{"formula": "beta-V2Mg2O7", "case": "uniaxial strain ε = +0.8% along [100]", "xc": "PBEsol", "calculated band-gap energy [eV]": 2.74}
{"formula": "PtPdFe2Mn2", "sg": "P2/m", "xc": "PBEsol", "remark": "not the ground state", "V/N [Å³ per atom]": 13.3}
{"formula": "Ag2ZnGeS3Te", "sg": "Cm", "xc": "MN15", "calculated band-gap energy [eV]": 2.74}
{"formula": "GeO2", "sg": "P-3m1", "expt.": "GeO2 (rutile-type, P42/mnm): highest zone-centre phonon 873 cm⁻¹ (300 K, micro-Raman spectroscopy)", "xc": "LDA", "remark": "without LO-TO splitting", "highest phonon wavenumber at q = 0 (without LO–TO splitting) [cm^-1]": 601}
{"formula": "NaAgSe", "sg": "F-43m", "xc": "HSE06", "calculated minimum vertical band gap [eV]": 1.091, "harmonic mean of the directional hole effective masses [m₀]": 0.302}
{"formula": "GaIn6As3Sb4", "sg": "Cm", "case": "at p = 1 GPa", "xc": "r2SCAN", "maximum first-shell bond length around arsenic [Å]": 2.669, "dilatation ΔV/V [%]": -1.927}
{"formula": "Pb3SiO6", "sg": "R-3", "xc": "HSE06", "calculated band-gap energy [eV]": 1.18}
{"formula": "coesite (SiO2)", "sg": "C2/c", "case": "+2.4% (100) biaxial strain", "expt.": "unstrained SiO2 (amorphous): electronic permittivity 2.13 (293 K, square of refractive index); unstrained SiO2 (coesite, monoclinic, C2/c): refractive index 1.599 (at 589 nm)", "xc": "PBEsol", "frequency of the lowest Γ-point optical mode (negative values denote imaginary frequencies) [cm^-1]": 63.61, "ε∞ (isotropic average)": 2.648, "zero-frequency electronic refractive index (directional average)": 1.627}
{"formula": "In4AlP5", "sg": "R3m", "xc": "PBEsol", "E_form [eV/atom]": -0.26}
{"formula": "ordered Cd0.5Hg0.5S0.75Se0.25", "sg": "Pmm2", "xc": "Stillinger-Weber (force field)", "bulk modulus [GPa]": 61}
{"formula": "ordered Cd0.25Zn0.75Se0.75Te0.25", "sg": "R3m", "xc": "LDA", "remark": "without LO-TO splitting", "highest phonon wavenumber at q = 0 (without LO–TO splitting) [cm^-1]": 214}
{"formula": "NiZr3O", "sg": "Cmcm", "case": "-1% (001) biaxial strain", "xc": "optB88-vdW", "density of states N(E) averaged over approximately EF ± 0.2 eV [states/eV per atom]": 0.676}
{"formula": "CuMg2Ba", "sg": "R3m", "xc": "PBEsol", "Debye temperature from elastic constants [K]": 194.5}
{"formula": "PtV2S2Se4", "sg": "P3m1", "xc": "GAM", "magnetization M [μB/atom]": 0.25}
{"formula": "ordered In0.125Ga0.875Se0.75S0.25", "sg": "P3m1", "case": "uniaxial strain ε = +2% along [11-20]", "xc": "HSEsol+SOC", "calculated band-gap energy [eV]": 1.46}
{"formula": "WVTi", "sg": "P4/nmm", "xc": "PBEsol", "V/N [Å³ per atom]": 14.9}
{"formula": "TaGaAl2", "sg": "I4/mmm", "xc": "PBEsol", "V/N [Å³ per atom]": 15.5}
{"formula": "Zn2Cd4S3Se3", "sg": "P3m1", "xc": "optB88-vdW", "calculated band-gap energy [eV]": 0.64}
{"formula": "Zn2TeSe", "sg": "Cm", "case": "+0.8% biaxial strain in the (001) plane", "xc": "PBEsol", "frequency of the lowest Γ-point optical mode (negative values denote imaginary frequencies) [cm^-1]": 35.70}
{"formula": "ordered Mg0.5Zn0.5Te", "sg": "I-42d", "xc": "PBEsol", "E_form [eV/atom]": -0.60}
{"formula": "YFeB2O6", "sg": "R-3", "xc": "PET-OMat-S (machine-learned potential)", "remark": "not the ground state", "V/N [Å³ per atom]": 10.6}
{"formula": "Ti2RhAl3", "sg": "P3m1", "xc": "AM05", "E_form [eV/atom]": -0.32}
{"formula": "InIrZrMg", "sg": "F-43m", "xc": "PET-MAD-S 1.6 (machine-learned potential)", "frequency of the lowest Γ-point optical mode (negative values denote imaginary frequencies) [cm^-1]": 122.5}
{"formula": "Fr2Cs6Te3Se", "sg": "Fmm2", "xc": "r2SCAN", "ρ_calc [g/cm³]": 4.055, "⟨dNN⟩ [Å]": 3.766, "a-axis length [Å]": 12.55, "unit cell dimension b [Å]": 12.55, "unit cell dimension c [Å]": 17.73, "mean Cs-site bond distance (CN = 10) [Å]": 4.197}